Simulation summary

K2NaAlAs2 (010) (space group Ibam), 7.6 Å thin film
functional: DFT-r2SCAN
theoretical minimum direct band gap: 1.311 eV

Cd2MgS3 (11-20) (space group P3m1), 4.1 Å thin film
functional: HSE06@PBE
theoretical minimum direct band gap: 3.488 eV

ScAlN2, (11-20)-oriented slab, approx. thickness: 9 Å, orientation: {110} (parent cubic basis), substitution: In for outermost Al
functional: DFT-r2SCAN
theoretical minimum direct band gap: 0.831 eV

SiO2, (001)-oriented slab, ~9 Å thick, outermost O replaced by S
functional: DFT-PBE
theoretical minimum direct band gap: 2.981 eV

ZrSSe (space group C2/m), atomically thin sheet, 1-layer slab
functional: HSE06@PBE
theoretical minimum direct band gap: 1.748 eV

α-quartz GeO2
functional: HSE06@PBE
theoretical minimum direct band gap: 4.935 eV
observed: band gap 6.6 eV (hexagonal, quartz type)

Ba2ZnO3 (001) (space group C2/c), 12.4 Å thin film
functional: revTPSS
theoretical minimum direct band gap: 2.636 eV

BaCP2 (10-10) (space group R-3m), 6.0 Å thin film
functional: HSE06@PBE
theoretical minimum direct band gap: 0.744 eV

24H-CdI2 (space group P3m1), sheet, 2 layers
functional: PBE0@PBE
theoretical minimum direct band gap: 4.178 eV
observed: CdI2 (P63mc): smallest direct gap 3.8 eV (at an unstated temperature, by optical reflectivity, on a single crystal)

Zn3SSeTe (11-20) (space group P3m1), 6.1 Å thin film
functional: PBE0@PBE
theoretical minimum direct band gap: 3.518 eV

FeTeS (100) (space group Pmn21), 3.6 Å thin film
functional: LAK
remark: doubtful
theoretical minimum direct band gap: 0.417 eV

InS (space group P63/mmc), atomically thin sheet, 1-layer slab
functional: PBEsol+D3(BJ)
theoretical minimum direct band gap: 1.932 eV
observed: bulk InS (orthorhombic, Pnnm): smallest direct gap 2.58 eV (single crystal, 10 K, optical absorption)